A (11-20) film of RbPdF6 (about 8 Å thick (on the ordered crystal's own axes), with Cl for the outermost F) was studied in GAM, where its calculated bandgap energy equals 0.00 eV. alpha-UO$_{3}$ (10$\bar{1}$0) (No. 164) (13.0 Å thin film) was studied in r²SCAN+D3(BJ), where its calculated bandgap energy equals 2.05 eV. When UO3 (P-3m1) is measured, the band gap is 2.26 eV (film, UV-vis spectroscopy). Within HSE03, Y$_{3}$CoTe (110) (No. 11) (13.8 Å thin film) is found to have a calculated bandgap energy of 0.00 eV. SrCdAsI (No. 166) was studied in HSE06+D3, where its calculated bandgap energy equals 1.44 eV. Ag2ClBr (Fmm2) was studied in N12-SX, where its calculated bandgap energy equals 2.48 eV. Within r²SCAN+D4, BeCN$_{2}$ (No. 122) is found to have a calculated bandgap energy of 4.98 eV. V$_{4}$NiGa (010) (No. 65) (12.4 Å thin film) was studied in HSE, where its calculated bandgap energy equals 0.00 eV. Within N12-SX, YGa$_{3}$N$_{4}$ (No. 25) is found to have a calculated bandgap energy of 2.74 eV. Within EV93, La$_{3}$Ga$_{5}$SnO$_{14}$ (No. 150) is found to have a calculated bandgap energy of 4.06 eV. In the lab, La3Ga5SnO14 (P321) shows a band gap of 4.6 eV (langasite family). Within HSE, Cd$_{2}$SnGeP$_{4}$ (No. 82) is found to have a calculated bandgap energy of 1.43 eV. The (010) facet of monoclinic Cd5SSeTe3 (Cm) (8.9 Å slab) was studied in r²SCAN, where its calculated bandgap energy equals 1.88 eV. Sc$_{4}$TiO$_{4}$Se$_{4}$ (100) (No. 12) (13.1 Å thin film) was studied in AM05, where its calculated bandgap energy equals 0.00 eV. Ba$_{2}$LaO$_{3}$ (001) (No. 71) (11.5 Å thin film) was studied in r²SCAN, where its calculated bandgap energy equals 0.00 eV. Within GGA-PBEsol, CaMg$_{2}$Bi$_{2}$ (No. 69) is found to have a calculated bandgap energy of 0.00 eV. Co$_{2}$Pd$_{2}$Ni$_{3}$ (100) (No. 44) (3.9 Å thin film) was studied in GGA-PBEsol, where its calculated bandgap energy equals 0.00 eV. GaAlB$_{2}$P$_{4}$ (010) (No. 8) (8.7 Å thin film) was studied in vdW-DF-cx, where its calculated bandgap energy equals 0.74 eV. NiSiO$_{3}$ (No. 15) was studied in PBEsol+DMFT, where its calculated bandgap energy equals 5.58 eV. Ir$_{4}$Rh$_{4}$Zn$_{4}$Al$_{3}$In (No. 111) was studied in HSE, where its calculated bandgap energy equals 0.00 eV. palmierite-type Sr$_{3}$V$_{2}$O$_{8}$ was studied in GGA-PBEsol, where its calculated bandgap energy equals 3.62 eV. In the lab, it shows an optical gap of 3.85 eV (rhombohedral, fundamental absorption boundary, optical absorption). Mg$_{4}$ZnIn$_{5}$ (110) (No. 123) (8.9 Å thin film) was studied in HSE, where its calculated bandgap energy equals 0.00 eV. Ba$_{4}$SiGe (No. 166) was studied in vdW-DF3-opt1, where its calculated bandgap energy equals 0.00 eV. Within BEEF-vdW, SrMgPd$_{2}$ (10$\bar{1}$0) (No. 166) (7.8 Å thin film) is found to have a calculated bandgap energy of 0.00 eV. Within HSE, Sr$_{2}$PdGa$_{10}$ (101) (No. 139) (12.9 Å thin film) is found to have a calculated bandgap energy of 0.00 eV. Cr$_{8}$Ru (110) (No. 139) (18.1 Å thin film) was studied in HSE12, where its calculated bandgap energy equals 0.00 eV. The (11-20) surface of LaAgSeTe (R-3m) (4.7 Å film) was studied in HSE, where its calculated bandgap energy equals 2.40 eV. Within GGA-PBEsol, Ti$_{4}$AuC$_{2}$Sb (11$\bar{2}$0) (No. 187) (4.7 Å thin film) is found to have a calculated bandgap energy of 0.00 eV. MgSc$_{4}$Al$_{5}$ (110) (No. 123) (8.9 Å thin film) was studied in HSE, where its calculated bandgap energy equals 0.00 eV. Within HSE, the (010) surface of SrSnS2 (P21/m) (6.2 Å film) is found to have a calculated bandgap energy of 1.14 eV. Within HSE12s, ZrCu$_{2}$Zn (110) (No. 225) (4.3 Å thin film) is found to have a calculated bandgap energy of 0.00 eV. Within HSE, TiV2Cr (P4/mmm) is found to have a calculated bandgap energy of 0.00 eV. TiMoAlC (11$\bar{2}$0) (No. 186) (4.5 Å thin film) was studied in r²SCAN, where its calculated bandgap energy equals 0.00 eV. Within HSE, Zr$_{2}$Rh$_{2}$Au (100) (No. 127) (11.0 Å thin film) is found to have a calculated bandgap energy of 0.00 eV.